PbS<sub>6</sub>SnSr<sub>4</sub> [C2/m]
functional: DFT-LDA
cell volume per atom: 25 Å^3/atom

Ge9Sn [I-4], +1.6% biaxial strain in the (001) plane
functional: r2SCAN meta-GGA
cell volume per atom: 24 Å^3/atom

Fe3Sn [P63/mmc], spins parallel
functional: AM05
cell volume per atom: 13 Å^3/atom
measured: Fe3Sn (P63/mmc): volume 13.98 Å³/atom (diffraction)

BiNb<sub>5</sub> [Cmmm]
functional: r2SCAN meta-GGA
cell volume per atom: 19 Å^3/atom